r²SCAN+D3 run on YFe₃ (space group R3̄m) finished: spin moment of Y = 0.52 μB, spin moment of Fe = 2.67 μB; vs experiment: ordered moment = 1.77 μB (polycrystal, for Fe, 2 K, mean over Fe sites)
PBE+D3 run on α-yttrium finished: spin moment of Y = 0.00 μB